Simulation summary

| formula | space group | system | functional | remark | result | measured |
|---|---|---|---|---|---|---|
| Sc₃InN₄ | Cmmm | (001) plane strained biaxially by +3% | PBEsol | - | calculated min. direct gap 0.571 eV | - |
| B2 ScRh | - | - | PBEsol | without LO-TO splitting | ω_max(Γ) 198 1/cm | - |
| davemaoite (CaSiO₃) | Pm3̄m | uniaxial strain ε = -1% along [001] | LDA | - | mean atomic volume 8.8 A^3/atom | unstrained CaSiO3 (P-1): volume = 12.56 Å³/atom (diffraction) |
| BeAg₂SnTe₄ | I4̄2m | - | LDA | doubtful: it includes the strain energy of another functional's geometry | formation enthalpy -0.08 eV per atom | - |
| GeSi₃ | P4̄m2 | at 3 GPa | PBEsol | doubtful | lattice thermal conductivity (κ_xx + κ_yy + κ_zz)/3 at 300 K 63.44 W/mK; κ_lat ⊥ c at 300 K 68.48 W/mK; lattice thermal conductivity κ_L along c at 300 K 53.36 W/mK; average κ_L at 300 K (isotopically pure) 70.42 W/mK | Si0.75Ge0.25 (alloy, amorphous): thermal conductivity = 0.76 W/(m K) (298 K, sputtered film, out-of-plane) |
| Na2TlInBr4 | P2/m | - | mTASK | - | calculated bandgap 4.31 eV | - |
| Hf₂ZrIr₆Pt₃ | C2/m | (001) plane strained biaxially by +1.5% | PET-OMat-S (machine-learned potential) | without LO-TO splitting | ω_max(Γ) 204 1/cm | - |
| Ti₄C₂GeSn | P6̄m2 | - | SevenNet-l3i5 (machine-learned potential) | - | mean atomic volume 14.2 A^3/atom | - |